S substituting for Cl in Rb2LiLuCl6 [Fm-3m] (1 in 24) was studied in PBEsol (remark: doubtful: the run may have ended in a false, metastable or unconverged electronic or spin state), where its calculated widest gap in the density of states around E_F equals 4.132 eV and its calculated occupied-unoccupied gap equals 0.000 eV.
Within HSE06, Br on the S site (site 2 of 6) in Sc2S3 (scandium(III) sulfide) [P-1, triclinic] (site fraction 1/24) is found to have a calculated widest gap in the density of states around E_F of 2.200 eV and a calculated occupied-unoccupied gap of 0.000 eV. Measurements on undoped Sc2S3 (Fddd) find a band gap of 2.8 eV.
A neutral Sn interstitial in Sn2HfSiO6 [R3, rhombohedral] (40 atoms per supercell) was studied in DD-r²SCANH, where its calculated widest gap in the density of states around E_F equals 1.305 eV, its calculated occupied-unoccupied gap equals 1.271 eV and its maximum local spin moment equals 0.231 Bohr magnetons.
Within HSE06@PBE, a neutral Te vacancy (site 2 of 2) in a sheet of Mo5Se8Te2 (30-atom cell) is found to have a calculated widest gap in the density of states around E_F of 1.242 eV and a calculated occupied-unoccupied gap of 1.242 eV.
Within HSE06, Bi on the S site in Cs3KS2 [P-4m2, tetragonal] (site fraction 1/8) is found to have a calculated widest gap in the density of states around E_F of 0.952 eV, a calculated occupied-unoccupied gap of 0.952 eV and a net spin magnetisation per cell of 1 Bohr magnetons.
Within HSE06+D3(BJ), As on the Te site (next to 2 Ga and 1 In) in In4Ga2Te3Se3 [Cm, monoclinic] (site fraction 1/9) is found to have a calculated widest gap in the density of states around E_F of 0.678 eV and a calculated occupied-unoccupied gap of 0.000 eV.
SrY2O4 (strontium yttrium oxide) [Fd-3m, cubic] was studied in r²SCAN-L, where its calculated widest gap in the density of states around E_F equals 4.007 eV and its calculated occupied-unoccupied gap equals 4.007 eV. Measurements on SrY2O4 (Pnma) find a band gap of 6.1 eV (vacuum-ultraviolet reflectance).
Within HSE06, the neutral Nb vacancy (site 1 of 3) in TaNb3O10 [P1, triclinic] (28 atoms per supercell) is found to have a calculated widest gap in the density of states around E_F of 3.897 eV, a calculated occupied-unoccupied gap of 3.897 eV, a net spin magnetisation per cell of 1 Bohr magnetons and a maximum local spin moment of 0.410 Bohr magnetons.
Within HSE12, Y on the Ca site in CaWO4 (calcium tungstate) [I4_1/a, tetragonal] (25% Y doping) is found to have a calculated widest gap in the density of states around E_F of 4.298 eV, a calculated occupied-unoccupied gap of 0.355 eV, a net spin magnetisation per cell of 1 Bohr magnetons and a maximum local spin moment of 0.699 Bohr magnetons.
Sn on the Te site in 2H-tungsten ditelluride (site fraction 1/16) was studied in HSE06 (remark: doubtful: the moment doesn't fit the electron count, so bands are partly filled on this k-mesh), where its calculated widest gap in the density of states around E_F equals 0.346 eV, its calculated occupied-unoccupied gap equals 0.000 eV, its net spin magnetisation per cell equals 0.500 Bohr magnetons and its maximum local spin moment equals 0.086 Bohr magnetons. Experimentally, WTe2 (Pmn21) has a band gap of 0.07 eV (nanostructure, 1 layer, micro-focus laser ARPES at 30-40 K).
Within HSE06, I on the Cl site in AuCl (gold(I) chloride) [I4_1/amd, tetragonal] (6.25% I doping) is found to have a calculated widest gap in the density of states around E_F of 3.307 eV and a calculated occupied-unoccupied gap of 3.307 eV.
The neutral Al vacancy (site 1 of 3) in InAl3P4 [R3m, rhombohedral] (32 atoms per supercell) was studied in r2SCAN (remark: doubtful: the moment doesn't fit the electron count, so bands are partly filled on this k-mesh), where its calculated widest gap in the density of states around E_F equals 0.709 eV and its calculated occupied-unoccupied gap equals 0.000 eV.
Within HSE06+D3(BJ), Ti2Cl3I3 [Amm2] (remark: doubtful: the cell's symmetry or starting geometry may have kept it from a lower structure) is found to have a calculated widest gap in the density of states around E_F of 1.435 eV, a calculated occupied-unoccupied gap of 1.435 eV and a maximum local spin moment of 0.000 Bohr magnetons.
The neutral In vacancy (site 4 of 5) in In5Al3PSb7 [Pm, monoclinic] (32 atoms per supercell) was studied in HSE06, where its calculated widest gap in the density of states around E_F equals 0.374 eV and its calculated occupied-unoccupied gap equals 0.000 eV.
Within LDA, Cs2CdSnCl6 [Fm-3m, cubic] is found to have a calculated widest gap in the density of states around E_F of 1.546 eV and a calculated occupied-unoccupied gap of 1.546 eV.
Within PBEsol, Ti on the Se site (site 2 of 2) in beta-selenium dioxide [Pmc2_1, orthorhombic] (site fraction 1/8) is found to have a calculated widest gap in the density of states around E_F of 2.937 eV and a calculated occupied-unoccupied gap of 2.937 eV.
The neutral O vacancy (5-fold site) in Ca2PtO4 [Cmmm, orthorhombic] (28 atoms per supercell) was studied in vdW-DF3-opt2, where its calculated widest gap in the density of states around E_F equals 1.220 eV and its calculated occupied-unoccupied gap equals 1.220 eV.
A neutral F interstitial in Cs5Br3I2 [C2/m] (30-atom cell) was studied in r2SCAN, where its calculated widest gap in the density of states around E_F equals 4.599 eV and its calculated occupied-unoccupied gap equals 0.000 eV.
Within r²SCANh, S substituting for Te in Zn4Se3Te [Pmm2] (1 in 4) is found to have a calculated widest gap in the density of states around E_F of 2.469 eV and a calculated occupied-unoccupied gap of 2.469 eV.
The neutral Ge vacancy in GeGa4Se7 [Pc, monoclinic] (48 atoms per supercell) was studied in HSE06, where its calculated widest gap in the density of states around E_F equals 1.536 eV, its calculated occupied-unoccupied gap equals 0.611 eV, its net spin magnetisation per cell equals 2 Bohr magnetons and its maximum local spin moment equals 0.356 Bohr magnetons.
Within HSE06, Ta on the Al site in orthorhombic silver aluminate (site fraction 1/8) is found to have a calculated widest gap in the density of states around E_F of 1.526 eV and a calculated occupied-unoccupied gap of 1.526 eV. In the lab, undoped AgAlO2 (orthorhombic β, Pna21) shows a band gap of 2.95 eV.
Pb7Se3Te4 [Cm] was studied in HISS, where its calculated widest gap in the density of states around E_F equals 0.937 eV and its calculated occupied-unoccupied gap equals 0.937 eV.
Within HSE06+D3(BJ), TiSnSe4 [P-3m1, trigonal] is found to have a calculated widest gap in the density of states around E_F of 0.382 eV and a calculated occupied-unoccupied gap of 0.382 eV.
K3Cu3As2 [R-3m, rhombohedral] was studied in SCAN0, where its calculated widest gap in the density of states around E_F equals 2.847 eV and its calculated occupied-unoccupied gap equals 2.847 eV.
Within r²SCAN+D4, neutral antisite Bi on the Sr sublattice in Sr2LuBiO6 [C2/m, monoclinic] (30 atoms per supercell) (remark: doubtful) is found to have a calculated widest gap in the density of states around E_F of 1.498 eV.
Cl substituting for O (next to 1 Mo) in MoO3 [Pnna] (1 in 24) was studied in HSE06, where its calculated widest gap in the density of states around E_F equals 2.433 eV and its calculated occupied-unoccupied gap equals 0.000 eV. In experiments on undoped MoO3 (orthorhombic alpha-MoO3, Pnma), the band gap is 3.2 eV.
Within r2SCAN, the neutral Br vacancy in a sheet of ZnBr2 (zinc bromide) (36 atoms per supercell) is found to have a calculated widest gap in the density of states around E_F of 3.755 eV and a calculated occupied-unoccupied gap of 0.000 eV.
LiScNiSi [F-43m, cubic] was studied in BLYP, where its calculated widest gap in the density of states around E_F equals 0.733 eV and its calculated occupied-unoccupied gap equals 0.733 eV.
A neutral S interstitial in InGa3S4 [R3m, rhombohedral] (32 atoms per supercell) was studied in r²SCAN+D3(BJ), where its calculated widest gap in the density of states around E_F equals 1.431 eV and its calculated occupied-unoccupied gap equals 1.431 eV.
Re on the Ge site in thortveitite-type indium germanate (site fraction 1/8) was studied in HSEsol (remark: doubtful: the moment doesn't fit the electron count, so bands are partly filled on this k-mesh), where its calculated widest gap in the density of states around E_F equals 2.904 eV, its calculated occupied-unoccupied gap equals 0.000 eV, its net spin magnetisation per cell equals 1.5 Bohr magnetons and its maximum local spin moment equals 0.766 Bohr magnetons. When undoped In2Ge2O7 (C2/m) is measured, the band gap is 4.43 eV.
Within HSE06, MgCu2SiSe4 [Pmn2_1, orthorhombic] is found to have a calculated widest gap in the density of states around E_F of 2.113 eV and a calculated occupied-unoccupied gap of 2.113 eV.
Sn substituting for Te in zinc-blende CdTe [F-43m] (1 in 16) was studied in r2SCAN, where its calculated widest gap in the density of states around E_F equals 0.471 eV and its calculated occupied-unoccupied gap equals 0.000 eV. In the lab, undoped CdTe (F-43m) shows a band gap of 1.5 eV (bulk).